PBE gives zinc-blende CdS (space group F-43m) a volume of 26.1 Å³ per atom. In experiments on it, the volume is 24.81 Å³/atom (diffraction). PBEsol gives CeNi2As2 (space group I4/mmm) a volume of 16.1 Å³ per atom. PET-OMAD-S (machine-learned potential) gives ordered AlSb₀.₇₅P₀.₂₅ (space group P4̄3m) a volume of 26.7 Å³ per atom. PBE gives L12 FeNi₃ (space group Pm3̄m) a volume of 11.1 Å³ per atom. Measurements on it find a volume of 11.14 Å³/atom (diffraction). PET-OMat-S (machine-learned potential) gives LiSe (space group P63/mmc) a volume of 19.5 Å³ per atom. r2SCAN gives ullmannite NiSSb a volume of 17.4 Å³ per atom. Experimentally, it has a volume of 17.41 Å³/atom (diffraction). LDA gives Cd₄SSe₂Te (space group Pm) a volume of 27.8 Å³ per atom. PBEsol predicts that Br₃ClK₂Pd (space group Amm2) has a volume of 31.8 Å³ per atom. r2SCAN predicts that titanium vanadium cobalt silicide (TiVCo₂Si₂) (space group Pmn2₁) has a volume of 12.3 Å³ per atom. LDA+U gives NiO (space group Fm-3m) (remark: not the ground state; doubtful) a volume of 8.7 Å³ per atom. Measurements on it find a volume of 9.12 Å³/atom (diffraction). PET-MAD-S 1.6+D3(BJ) (machine-learned potential) gives GeHfN₈Si₄ (space group Pm) a volume of 11.6 Å³ per atom. SevenNet-0 (machine-learned potential) gives lead hafnium titanium oxide (Pb₃Hf₂TiO₉) (space group Cm) a volume of 14.0 Å³ per atom.